{"formula": "monoclinic LaPd6ThSe4S4", "sg": "P2/m, No. 10", "xc": "r²SCAN", "theoretical band gap [eV]": 0.00}
{"formula": "cubic SrPd3O4", "sg": "Pm-3n, No. 223", "xc": "HSE06 with spin-orbit coupling", "theoretical band gap [eV]": 0.24, "experiment": "band gap = 0.22 eV (cubic NaPt3O4-type, ceramic, transport measurements)"}
{"formula": "rhombohedral In6Ga7BiP14", "sg": "R3, No. 146", "xc": "r²SCANh", "theoretical band gap [eV]": 0.91}
{"formula": "rhombohedral Na2Pb2TeSe2", "sg": "R-3m, No. 166", "xc": "an optimally tuned hybrid with spin-orbit coupling", "theoretical band gap [eV]": 1.24}
{"formula": "trigonal W6Mo3Se26S16", "sg": "P3, No. 143", "xc": "HSE06+D3", "theoretical band gap [eV]": 1.93}
{"formula": "monoclinic calcium pyrotantalate", "sg": "P2_1, No. 4", "xc": "HSE", "theoretical band gap [eV]": 4.92}
{"formula": "CdIn2S4", "sg": "Fd-3m", "xc": "HSE", "theoretical band gap [eV]": 2.29, "experiment": "band gap = 2.2 eV (single crystal, 0 K, electrical measurements)"}
{"formula": "monoclinic lanthanum pyrosilicate", "sg": "C2/m, No. 12", "xc": "DD-RSH-CAM with spin-orbit coupling", "theoretical band gap [eV]": 8.13}
{"formula": "trigonal erbium oxyselenide", "sg": "P-3m1, No. 164", "xc": "HSE", "remark": "4f levels left out", "theoretical band gap [eV]": 3.13}
{"formula": "hexagonal Hf3ZrN4", "sg": "P6_3/mmc, No. 194", "xc": "HSE", "theoretical band gap [eV]": 0.00}
{"formula": "cubic Sr3BSbN2", "sg": "Pm-3m, No. 221", "xc": "r²SCAN+rVV10", "theoretical band gap [eV]": 1.26}
{"formula": "monoclinic MgMoS4", "sg": "C2/m, No. 12", "xc": "vdW-DF3-opt2", "theoretical band gap [eV]": 0.84}
{"formula": "orthorhombic KBa3SiS3", "sg": "Pban, No. 50", "xc": "HSE", "theoretical band gap [eV]": 1.21}
{"formula": "orthorhombic Li4NiSn4O12", "sg": "I2_12_12_1, No. 24", "xc": "HSE", "theoretical band gap [eV]": 2.96}
{"formula": "GaCl2", "sg": "Pnna", "xc": "r²SCAN+rVV10", "theoretical band gap [eV]": 3.86}
{"formula": "cubic BiMg3I3", "sg": "I4_132, No. 214", "xc": "r²SCAN+rVV10", "theoretical band gap [eV]": 1.05}
{"formula": "tetragonal Li6Ba8Zn2NF23", "sg": "I4/mmm, No. 139", "xc": "HSE", "theoretical band gap [eV]": 4.32}
{"formula": "rhombohedral ZnBeTe2", "sg": "R3m, No. 160", "xc": "DD-r²SCANH with spin-orbit coupling", "theoretical band gap [eV]": 2.59}
{"formula": "Pb2O3", "sg": "R-3", "xc": "r²SCAN", "theoretical band gap [eV]": 2.04}
{"formula": "ReSb5O12(SO4)4", "sg": "R3", "xc": "HSE", "theoretical band gap [eV]": 1.45}
{"formula": "monoclinic Nb3Mo18Tc4S47", "sg": "Cm, No. 8", "xc": "r²SCAN+rVV10", "theoretical band gap [eV]": 0.38}
{"formula": "kesterite Ag2ZnGeS4", "sg": "I-4, No. 82", "xc": "HSE06 with spin-orbit coupling", "theoretical band gap [eV]": 2.15, "experiment": "Ag2ZnGeS4 (tetragonal, I-42m): band gap = 2.5 eV"}
{"formula": "triclinic Hf2Ta4Rh5Ir2Sb7", "sg": "P1, No. 1", "xc": "r²SCAN", "theoretical band gap [eV]": 1.28}
{"formula": "rhombohedral CuCr2N3", "sg": "R-3m, No. 166", "xc": "HSE", "theoretical band gap [eV]": 0.00}